NaCu3MnTeO6 [C2] by r2SCAN+U => maximum atomic magnetic moment μ_max 4.26 μ_B, Js 0.00 T, ferromagnetic stabilization energy relative to the lowest competing magnetic order -2 meV per magnetic atom
L10-ordered FeAu by r²SCAN => maximum atomic magnetic moment μ_max 3.21 μ_B, Js 1.21 T, absolute spin polarisation at the Fermi level 51 %, ferromagnetic stabilization energy relative to the lowest competing magnetic order 47 meV per magnetic atom; vs lab value: FeAu (P4/mmm): ordered moment 2.5 μB (film, for Fe)
orthorhombic OsRe3O8 [Immm, No. 71] by r²SCAN (remark: the magnetic order is undecided) => maximum atomic magnetic moment μ_max 0.28 μ_B, Js 0.00 T, absolute spin polarisation at the Fermi level 0.00 %, ferromagnetic stabilization energy relative to the lowest competing magnetic order -1 meV per magnetic atom
tetragonal Fe23O32 [P-4m2, No. 115] by r2SCAN+U => maximum atomic magnetic moment μ_max 4.00 μ_B, Js 0.96 T, ferromagnetic stabilization energy relative to the lowest competing magnetic order -124 meV per magnetic atom
orthorhombic BeMo2O4 [Ima2, No. 46] by r2SCAN+U => maximum atomic magnetic moment μ_max 1.58 μ_B, Js 0.00 T
Sr3Y2Si3 [R-3m] by r²SCAN => maximum atomic magnetic moment μ_max 0.08 μ_B, Js 0.00 T, absolute spin polarisation at the Fermi level 2 %, ferromagnetic stabilization energy relative to the lowest competing magnetic order 15 meV per magnetic atom
L21 ScCo2Si by r²SCAN => maximum atomic magnetic moment μ_max 1.04 μ_B, Js 0.00 T, absolute spin polarisation at the Fermi level 0.00 %, ferromagnetic stabilization energy relative to the lowest competing magnetic order -10 meV per magnetic atom
tetragonal Sc3Ga2 [I4/mmm, No. 139] by r²SCAN (remark: the magnetic order is undecided) => maximum atomic magnetic moment μ_max 0.42 μ_B, Js 0.18 T, absolute spin polarisation at the Fermi level 14 %, ferromagnetic stabilization energy relative to the lowest competing magnetic order 1 meV per magnetic atom
rhombohedral Ti3Cu3Sb4 [R-3m, No. 166] by r2SCAN+rVV10 (remark: the magnetic order is undecided) => maximum atomic magnetic moment μ_max 0.43 μ_B, Js 0.00 T, absolute spin polarisation at the Fermi level 0.00 %, ferromagnetic stabilization energy relative to the lowest competing magnetic order -1 meV per magnetic atom
Cu7GaCr6O14 [R-3] by r2SCAN+U (remark: the magnetic order is undecided) => maximum atomic magnetic moment μ_max 2.44 μ_B, Js 0.00 T, ferromagnetic stabilization energy relative to the lowest competing magnetic order -6 meV per magnetic atom
hexagonal Hf2VMn3 [P6_3/mmc, No. 194] by r2SCAN+rVV10 => maximum atomic magnetic moment μ_max 2.48 μ_B, Js 0.45 T, absolute spin polarisation at the Fermi level 8 %
rhombohedral ScHfCr3As5 [R3m, No. 160] by r²SCAN (remark: the magnetic order is undecided) => maximum atomic magnetic moment μ_max 2.97 μ_B, Js 0.21 T, absolute spin polarisation at the Fermi level 32 %, ferromagnetic stabilization energy relative to the lowest competing magnetic order -57 meV per magnetic atom
KSrNbVO6 [Fddd] by r²SCAN => maximum atomic magnetic moment μ_max 0.73 μ_B, Js 0.00 T, ferromagnetic stabilization energy relative to the lowest competing magnetic order -6 meV per magnetic atom
trigonal CuMgNiCoSe4 [P3m1, No. 156] by r2SCAN+rVV10 => maximum atomic magnetic moment μ_max 1.23 μ_B, Js 0.00 T, absolute spin polarisation at the Fermi level 0.00 %, ferromagnetic stabilization energy relative to the lowest competing magnetic order -30 meV per magnetic atom
MnGaB [I4/mmm] by r²SCAN => maximum atomic magnetic moment μ_max 2.15 μ_B, Js 0.00 T, absolute spin polarisation at the Fermi level 0.00 %, ferromagnetic stabilization energy relative to the lowest competing magnetic order -44 meV per magnetic atom
monoclinic Ti3O5 [P2_1/c, No. 14] by r2SCAN+U => maximum atomic magnetic moment μ_max 0.65 μ_B, Js 0.13 T, ferromagnetic stabilization energy relative to the lowest competing magnetic order -30 meV per magnetic atom
orthorhombic MnRhB [Amm2, No. 38] by r²SCAN (remark: the magnetic order is undecided) => maximum atomic magnetic moment μ_max 3.64 μ_B, Js 0.54 T, absolute spin polarisation at the Fermi level 11 %, ferromagnetic stabilization energy relative to the lowest competing magnetic order -44 meV per magnetic atom
MnScTi4Se12 [P-31m] by r2SCAN+rVV10 (remark: the magnetic order is undecided) => maximum atomic magnetic moment μ_max 3.21 μ_B, Js 0.00 T, absolute spin polarisation at the Fermi level 0.00 %, ferromagnetic stabilization energy relative to the lowest competing magnetic order -1 meV per magnetic atom
orthorhombic FeGa2Al [Cmcm, No. 63] by r²SCAN => maximum atomic magnetic moment μ_max 1.28 μ_B, Js 0.20 T, absolute spin polarisation at the Fermi level 16 %, ferromagnetic stabilization energy relative to the lowest competing magnetic order 9.6 meV per magnetic atom
ZrWSe4 [P3] by r2SCAN+rVV10 (remark: the magnetic order is undecided) => maximum atomic magnetic moment μ_max 0.07 μ_B, Js 0.01 T, absolute spin polarisation at the Fermi level 27 %, ferromagnetic stabilization energy relative to the lowest competing magnetic order 0.0 meV per magnetic atom
RuSiO4 [P1] by r²SCAN => maximum atomic magnetic moment μ_max 1.04 μ_B, Js 0.00 T, absolute spin polarisation at the Fermi level 0.00 %
tetragonal La2TiAu4O2 [I4/mmm, No. 139] by r²SCAN => maximum atomic magnetic moment μ_max 0.61 μ_B, Js 0.00 T, absolute spin polarisation at the Fermi level 0.00 %, ferromagnetic stabilization energy relative to the lowest competing magnetic order -10 meV per magnetic atom
tetragonal CoIr2Be [P4/mmm, No. 123] by r²SCAN => maximum atomic magnetic moment μ_max 2.22 μ_B, Js 0.00 T, absolute spin polarisation at the Fermi level 0.00 %, ferromagnetic stabilization energy relative to the lowest competing magnetic order -17.1 meV per magnetic atom
tetragonal VMo2Cr [P4/nmm, No. 129] by r²SCAN => maximum atomic magnetic moment μ_max 2.78 μ_B, Js 0.00 T, absolute spin polarisation at the Fermi level 0.00 %